HSE06@PBE run on BiInS3(010) surface [P2_1/m], 7.7 Å thick layer finished: computed lowest direct band-gap energy E_dir = 2.623 eV [expt.: BiInS3 (Pnma): band gap = 1.3 eV (film, 500 nm, optical absorption)]
GGA-PBEsol run on Ti2NbN3 [I4/mmm], Sn substituting for Nb, 1 in 5 finished: ΔE_sub = 5.19 eV
LDA run on HfTaN2 [P-6m2], (11-20) surface, 9.0 Å film finished: mean density of states in a window of roughly ±0.2 eV centred on E_F = 0.482 states/eV per atom
MACE-MPA-0 (machine-learned potential) run on Cr2CoAl [F-43m] finished: Hill shear modulus = 82.61 GPa, VRH Young's modulus = 207.7 GPa, elastic tensor component C11 = 226.9 GPa, elastic tensor component C12 = 99.96 GPa, elastic tensor component C44 = 98.58 GPa, Poisson's ratio (Hill) = 0.257
GGA-PBEsol run on Sn4S6TeSe [R3m] finished: Hill shear modulus = 23.19 GPa, VRH Young's modulus = 57.98 GPa, largest normal-mode wavenumber at the simulation cell's Brillouin-zone center = 298.9 1/cm, mixing energy relative to Sn2S3Se and Sn2S3Te in the R-3m structure = 3.183 meV per atom
WC run on BeO [P42/mnm], (100) surface, 11.5 Å film (remark: doubtful) finished: computed lowest direct band-gap energy E_dir = 6.703 eV [expt.: bulk BeO (bromellite, P63mc): band gap = 10.2 eV]
MACE-MPA-0 (machine-learned potential) run on HfNbTi2O8 [Cmm2] finished: volume per atom = 11.7 Å^3/atom
LDA run on WMoS2Te2 [Cm], two-dimensional (2D) nanosheet, layer count 1 (remark: doubtful: it includes the strain energy of another functional's geometry) finished: E_f = -0.52 eV/atom
GGA-PBEsol run on MgAl(10-10) surface [R-3m], 8.8 Å thick layer finished: mean density of states in a window of roughly ±0.2 eV centred on E_F = 0.434 states/eV per atom
r²SCAN run on tetragonal lead titanate, O-site Cl (2-fold site), 1 of 18 replaced finished: net spin magnetisation per cell = 1 μB, largest local spin magnetic moment μ_spin = 0.284 μB
GGA-PBEsol run on matlockite-type BaFBr, Br-site Te, 12.5% Te doping finished: net spin magnetisation per cell = 0.999 μB, largest local spin magnetic moment μ_spin = 0.388 μB
LDA run on rock-salt hafnium carbide (remark: doubtful: it includes the strain energy of another functional's geometry) finished: E_f = -1.03 eV/atom [expt.: formation enthalpy = -230.1 kJ/mol, or -1.192 eV/atom (298 K)]
r2SCAN+rVV10 run on MgSnO2 [Pm], In substituting for Mg (site 2 of 3), 1 in 6 (remark: doubtful: it includes the strain energy of another functional's geometry) finished: ΔE_sub = 3.50 eV
GGA-PBEsol run on ordered InSb0.25As0.75 [I-42m] (remark: doubtful: the cell and its end members may not have kept one structure) finished: mixing energy relative to InSb and InAs in the I-4m2 structure = 6.459 meV per atom
HSE06@PBE run on Ga3P2As [I-4m2], (100) surface, 3.9 Å film finished: computed lowest direct band-gap energy E_dir = 2.529 eV
HSE03 run on PbSnI6 [R3], two-dimensional (2D) nanosheet, layer count 1 finished: computed band gap = 1.25 eV
HSE06@PBE run on tetragonal bismuth oxychloride, two-dimensional (2D) nanosheet, 2-layer finished: electron affinity (EA) = 4.54 eV
GGA-PBEsol run on HgZn2S2Se(100) surface [Imm2], 5.9 Å thick layer finished: electron affinity (EA) = 4.08 eV
HSEsol run on beta-thorium tetrachloride (remark: doubtful: the k-points may have missed a band edge, or a crossing of bands) finished: computed band gap = 5.25 eV
PBEsol+D3 run on ZnGeN2 (zinc germanium nitride) [R-3m], neutral Ge vacancy, 28-atom supercell, referenced to the pure elements (remark: doubtful: it includes the strain energy of another functional's geometry) finished: formation energy E_f = 5.40 eV
HSE03 run on wurtzite magnesium telluride, Te-site P, doped with 12.5% phosphorus and biaxially strained by -0.75% in the (0001) plane finished: computed largest eigenvalue gap in the neighborhood of the Fermi level = 2.754 eV, computed energy gap between occupied and unoccupied states = 0.000 eV [expt.: undoped MgTe (β, wurtzite, P63mc): band gap = 3.49 eV (direct)]
GGA-PBEsol run on TiN (titanium nitride) [I4/mmm], N-site S, -0.75% (001) epitaxial strain, dopant fraction 1/16 finished: mean density of states in a window of roughly ±0.4 eV centred on E_F = 0.395 states/eV per atom
GGA-PBE run on Y2O3 (yttrium oxide) [Pbcn], (010) surface plane, 8.7 Å thick layer finished: nearest-neighbor distance averaged over all atoms = 2.198 Å, film thickness (nucleus to nucleus) = 7.788 Å, minimum interatomic distance = 2.073 Å
HSE06@PBE run on CsI, (001) film, about 12 Å thick finished: computed lowest direct band-gap energy E_dir = 4.779 eV
LDA run on SnGeO2, sheet (remark: doubtful: it relaxed to a cell whose proportions differ from the given one's by over 8%) finished: reciprocal of the direction-averaged inverse hole effective mass = 1.264 m_e
GGA-PBEsol run on wurtzite CuCl [P63mc], (10-10) surface, 9.9 Å film (remark: doubtful: the cells may differ in a second way, such as a distortion that only some of them made, so their differences needn't come from the stated change) finished: computed lowest direct band-gap energy E_dir = 1.531 eV [expt.: bulk CuCl (F-43m): band gap = 3.4 eV (direct)]
GGA-PBEsol run on NaCl (sodium chloride), (110) surface plane, 4.0 Å thick layer finished: ionization potential (IP) = 6.49 eV [expt.: NaCl (Fm-3m): ionisation energy = 9 eV]
GGA-PBE run on Mg4GaBi [R-3m], (11-20) surface, 7.0 Å film finished: mean density of states in a window of roughly ±0.2 eV centred on E_F = 0.492 states/eV per atom
GGA-PBEsol run on L21 NbRu2Al, neutral antisite Nb on the Al sublattice, 32-atom simulation cell (remark: doubtful) finished: mean density of states in a window of roughly ±0.4 eV centred on E_F = 0.259 states/eV per atom
PW91 run on alpha-quartz SiO2 [P3221], (0001) surface, 9.1 Å film (remark: doubtful: it includes the strain energy of another functional's geometry) finished: surface energy σ = 2.21 J/m² [expt.: SiO2 (quartz, P3121): mean surface energy = 0.78 J/m² (powder)]
rVV10 run on MnFeSSe [Pmm2] (remark: doubtful) finished: E_f = -0.40 eV/atom
MACE-MPA-0 (machine-learned potential) run on Pd3Pt2NiSiGe2 [Pm] finished: bulk modulus B = 164 GPa